Computed values

We ran PBE+D3(BJ) on Hf2ZrNbS8 [P-3m1] and found that its formation energy is -1.52 eV/atom. When PtSn2S4Se2 [No. 164] is calculated with r2SCAN+rVV10 (remark: doubtful: it includes the strain energy of another functional's geometry), the formation energy is -0.48 eV/atom. We ran PBE+U on GdCa2Ba2Ge9 [No. 160] and found that its formation energy is -0.36 eV/atom. When Co3NiSb2As6 [P2/m] is calculated with GGA-PBE, the formation energy is -0.22 eV/atom. When ordered BaZr0.5Hf0.5O3 [No. 225] is calculated with GGA-PBEsol, the formation energy is -3.41 eV/atom. When MoLa2SbSe2 [No. 115] is calculated with MACE-MPA-0 (machine-learned potential), the formation energy is -1.02 eV/atom. We ran GGA-PBE on PtSi [Fm-3m] and found that its formation energy is -0.33 eV/atom. In the lab, PtSi (Pnma) shows a formation enthalpy of -0.62 eV/atom (298.15 K). When Cu2AgWTi [No. 107] is calculated with r²SCAN, the formation energy is 0.25 eV/atom. When Hg2CdSe3 [No. 8] is calculated with PET-OMAD-S (machine-learned potential), the formation energy is -0.32 eV/atom. We ran DFT-LDA on SnSe [P63/mmc] and found that its formation energy is -0.37 eV/atom. Experiment gives SnSe (SOL-B) a formation enthalpy of -0.49 eV/atom (298 K). We ran GGA-PBE on ordered Sn0.125Si0.375Ge0.5 [No. 156] and found that its formation energy is 0.08 eV/atom. We ran MACE-MPA-0 (machine-learned potential) on HgSnSe2 [No. 166] and found that its formation energy is -0.27 eV/atom.